Calculated properties

intermetallic Mg2LuAg in #216, constrained to the Mg2LaAg lattice by MS2 => calculated band gap 0.00 eV
NbW2S4Te2 in #8 by r²SCAN+D3(BJ) => calculated band gap 0.00 eV
Sr4Sb2O in #107, +2.4% biaxial strain in (001), no Poisson relaxation by HSE06 => calculated band gap 1.62 eV
4H-zinc sulphide, uniaxial strain ε = +1% along [0001] by DD-r²SCANH (remark: doubtful: the result may owe much to the strain of another method's geometry) => calculated band gap 3.68 eV [measured: unstrained ZnS (4H, P63mc): band gap = 3.85 eV]
CdI2-type platinum dioxide by LDA => calculated band gap 1.22 eV [measured: PtO2 (P-3m1): band gap = 1.8 eV (nanostructure, quoted from Jin et al.)]
SrAuCuGe2 (strontium gold copper germanide) in #119, +0.75% (001) biaxial strain by r2SCAN => calculated band gap 0.00 eV
rock-salt MgSe in Fm-3m, -2% biaxial strain in the (001) plane by SCAN0 => calculated band gap 3.68 eV [measured: unstrained MgSe (zincblende, F-43m): band gap = 4.0 eV]
Al5Sb2As3 in Cm by HSE06 => calculated band gap 1.56 eV
CaVZnF6 (calcium vanadium zinc fluoride) in #149, +3.6% (0001) biaxial strain by CAM-B3LYP => calculated band gap 6.13 eV
TiMo2GaC2 (titanium molybdenum gallium carbide) in #194, constrained to the TiMo2AlC2 lattice by r²SCAN+SOC => calculated band gap 0.00 eV
KRbCdFCl3 in #44 by DD-r²SCANH => calculated band gap 7.23 eV
BaSrMgP2 (barium strontium magnesium phosphide) in #36 by PBE0 => calculated band gap 2.36 eV
Ca6ZrSe8 (calcium zirconium selenide) in #225, -1.5% (001) biaxial strain by GLLB-SC => calculated band gap 3.19 eV
Hf2SnTiO8 (hafnium tin titanium oxide) in #35 by DD-RSH-CAM => calculated band gap 5.36 eV
dinickel boride (Ni2B) in #140, -1% (001) biaxial strain by LAK => calculated band gap 0.00 eV [measured: unstrained Ni2B (I4/mcm): band gap = 0 eV (metallic, no gap)]
ZrNbSi (zirconium niobium silicide) in #46, constrained to the ZrWSi lattice by r2SCAN => calculated band gap 0.00 eV
Pb4CdSnS6 in P-3m1 by N12 => calculated band gap 0.53 eV
stannite Cu2ZnSiTe4 in #121, pressure: 1.5 GPa by HSE06 => calculated band gap 1.14 eV [measured: Cu2ZnSiTe4 (stannite, I-42m) at ambient pressure: band gap = 1.47 eV (300 K, direct)]
fluorite-type strontium chloride by DD-r²SCANH => calculated band gap 8.23 eV [measured: band gap = 7.5 eV]
Ga7NAs6 in R3, on the lattice of Al7NAs6 by GW (G0W0 from r²SCAN) => calculated band gap 1.30 eV
ordered PbGe3.5Si1.5 in #156 by r²SCAN+rVV10 => calculated band gap 0.00 eV
GaAsO4 in C2221, on the lattice of GaPO4 by PBE0 => calculated band gap 6.27 eV
intermetallic Ta3W6NbCo2 in #71 by r2SCAN => calculated band gap 0.00 eV
Al8NP7 in #115 by AM05 => calculated band gap 0.81 eV